Computed values

monoclinic ZnWO₄ / rev-vdW-DF2 (remark: without LO-TO splitting) / top optical phonon 874 cm⁻¹ [experimental value: highest zone-centre phonon = 906.9 cm⁻¹ (Raman scattering)]
pyrochlore Nd₂Zr₂O₇ / PBE (remark: without LO-TO splitting) / top optical phonon 725 cm⁻¹